Computed values

Q: What does Boltzmann equation in PET-MAD, on a structure that the potential relaxed and DFT didn't give for ScVO4 (I41/amd) (temperature: 300)?
A: The fractional contribution of the wave-like channel to κph at T = 300 K from the BTE using a machine-learning potential (MLP) is 17.09 %, the 4ph share of the total scattering rate of heat-carrying phonons at 300 K (phonon BTE with an ML potential) is 11.3 %, the phonon mean-free-path at a normalised accumulated thermal conductivity of 0.5 at 300 K (Peierls–Boltzmann equation, ML interatomic potential) is 3.7 nm, the MLIP lattice thermal conductivity in the a direction at 300 K from the phonon BTE is 4.01 W/(m·K), the lattice thermal conductivity along the b axis at 300 K from the Boltzmann transport equation with a machine-learning potential is 4.01 W/(m·K) and the c-axis κ_lat at 300 K from Boltzmann transport with a machine-learned force field is 4.54 W/(m·K).

Q: What does self-consistent phonons (a learned potential corrected by r2SCAN+D4, on DFT's structure as the potential relaxed it when warm) give for ZrNb2 (P-3m1) (temperature: 300)?
A: The lowest static phonon frequency in the supercell at 300 K (SCPH, r2SCAN-corrected potential) is 36 cm^-1, the static ω of the softest cell-doubling phonon (T = 300 K, SCPH, r²SCAN-corrected ML potential) is 63 cm^-1, the lowest static optical phonon frequency at Γ (SCPH, r²SCAN-corrected potential, 300 K) is 106 cm^-1, the SCPH anharmonicity parameter σ at T = 300 K with quantum nuclear motion, using an interatomic potential corrected to the r2SCAN level is 0.18, the volume at 300 K from SCPH with an r2SCAN-corrected machine-learned potential is 19.57 Å³/atom and the vibrational contribution to the free energy at 300 K by SCPH with an interatomic potential corrected to the r2SCAN level is -38.1 meV/atom.

Q: What does r2SCAN give for the (100) surface of Be2Si9S20 (I-42m)?
A: The γ_surf is 0.07 J/m2.

Task: estimate the r2SCAN result for Cs2Sc(HPO3)2Cl (P-3m1).
Answer: enthalpy of formation -2.32 eV atom⁻¹

Q: What does r2SCAN give for the Co3 Ge3 Rh1 Sn3 Te6 (10-11) surface (R-3) (ISPIN = 1)?
A: The ionization potential is 5.07 eV.

Q: What does r2SCAN give for B4 O12 Sr2 Ti1 Zr1 (R-3)?
A: The volumetric mass density is 3.89 g/cm3, the ΔE vs. competing phases is 11 meV/atom and the cohesive energy is 6.75 eV atom⁻¹.

Q: What does PBEsol give for Mg3Zr9C2N10 (P-3m1)?
A: The volumetric mass density is 6.28 g/cm3, the ΔE vs. competing phases is -9 meV/atom and the DOS at the Fermi level is 0.14 per eV per atom.

Task: estimate the r2SCAN result for In2 Pt1 (Fm-3m).
Answer: calculated energy gap 0.00 eV

Q: What does r2SCAN give for B3 N1 O9 Si3 (P-6c2)?
A: The net magnetization is 0.00 μB per atom.

Q: What does HSE06 give for CuCo2O4 (I41/amd)?
A: The ν of the strongest IR band at the HSE06 level is 657 cm^-1, the maximum IR mode intensity calculated with HSE06 is 1317 km/mol per formula unit, the summed intensity of all IR-active modes per unit volume with the HSE06 hybrid functional is 54.99 km/mol per Å³, the fraction of the total IR intensity in the strongest line (HSE06) is 37 % and the highest Γ-point phonon frequency without LO–TO splitting (HSE06) is 738 cm^-1.
In experiments on CuCo2O4 (alloy, Fd-3m), the highest zone-centre phonon is 681 cm⁻¹ (Raman at room temperature).

Q: What does PBEsol give for Ir1 Pt1 Si2 Ta1 Ti1 (Pmm2)?
A: The volumetric mass density is 11.03 g/cm3 and the ΔE vs. competing phases is 140 meV/atom.

Q: What does r2SCAN give for C1 Mo1 N2 Ta2 (Amm2)?
A: The bulk elastic modulus is 358 GPa.

Q: What does r2SCAN+rVV10 give for As4 Ga2 Sn1 Zn1 (I-42m)?
A: The enthalpy of formation is -0.34 eV atom⁻¹.

Q: What does Boltzmann equation in the hybrid HSE06, with O's mass set to 28 give for delafossite CuRhO2 (temperature: 300, mass of: O, mass: 28.0)?
A: The coherence fraction κC/κL at 300 K (HSE06 phonon BTE, one element's mass changed) is 0.07 %, the Γ_4ph/Γ_total of heat-carrying modes (300 K, BTE, HSE06, modified mass for one element) is 11.4 %, the phonon mean free path at 50% cumulative lattice thermal conductivity at 300 K (BTE, HSE06, one element's mass changed) is 102.3 nm, the a-axis lattice thermal conductivity at 300 K (BTE, HSE06, atomic mass of one element modified) is 89.08 W/(m·K), the κph,b (300 K, HSE06 BTE, modified mass for one atomic species) is 89.08 W/(m·K) and the c-axis lattice thermal conductivity κl at T = 300 K from Boltzmann transport with the HSE06 hybrid functional and a modified mass for one element is 75.45 W/(m·K).

Q: What does r2SCAN+rVV10 give for ZnAlAsSe (Pmm2) (temperature: 300)?
A: The lattice contribution to the thermal conductivity at 300 K, maximized over direction (Boltzmann equation, r2SCAN functional) is 20.02 W/(m·K), the isotopically pure average lattice thermal conductivity at 300 K (r2SCAN, BTE) is 17.25 W/(m·K), the r2SCAN BTE 4ph share of heat-carrying phonon scattering at T = 300 K is 11.9 %, the phonon mean-free-path at a normalised accumulated thermal conductivity of 0.5 at 300 K (Peierls–Boltzmann equation, r²SCAN) is 173.5 nm, the κL along a at 300 K (BTE, r2SCAN) is 15.64 W/(m·K) and the phonon thermal conductivity along b at 300 K from r²SCAN Boltzmann transport calculations is 20.02 W/(m·K).

Task: estimate the evGW0 from r2SCAN result for wurtzite BAs.
Answer: evGW0 direct band gap 3.19 eV
In experiments on BAs (F-43m), the smallest direct gap is 4.12 eV (298 K, ellipsometry).